Computed values

formula	space group	system	theory	remark	result	experiment
Ag5Pt	Cmmm	-	SevenNet-0 (machine-learned potential)	-	formation energy from the elements 0.0 eV per atom	-
Au2Mg3	R-3m	-	PET-MAD-S 1.6 (machine-learned potential)	without LO-TO splitting	highest phonon wavenumber at q = 0 (without LO–TO splitting) 266 1/cm	-
D03 Cu3Al	-	-1.5% uniaxial strain along [111]	DFT-PBEsol	-	DOS within ~0.2 eV of EF 0.264 states/eV per atom; average electron speed at the Fermi level 11.73 10⁵ m/s; total energy per atom referenced to zero strain 2.531 meV atom⁻¹; stress along the uniaxial loading direction (positive for tension) -4.713 GPa	-
Cu2GeSTe2	Imm2	-1.5% uniaxial strain along [001]	DFT-PBEsol	without LO-TO splitting	highest phonon wavenumber at q = 0 (without LO–TO splitting) 306 1/cm	-
Ag2CuGeTe4	I-42m	-	DFT-HSE06	-	calculated band gap 0.0 eV	-
Ba2CuAl7	P-4m2	-	DFT (LDA)	doubtful	DOS within ~0.2 eV of EF 0.365 states/eV per atom	-
Mn2CoGe	F-43m	-1% biaxial strain in the (001) plane	DFT-r2SCAN	doubtful: the run may have ended in a false, metastable or unconverged electronic or spin state	net spin moment 2.2 Bohr magnetons per atom	unstrained Mn2CoGe (F-43m): saturation moment per atom 0.7475 μB (polycrystal, 5 K, SQUID)
Ga2SSeTe	Cm	-	DD-RSH-CAM	-	calculated smallest valence-to-conduction band gap at the same k-point 1.913 eV	-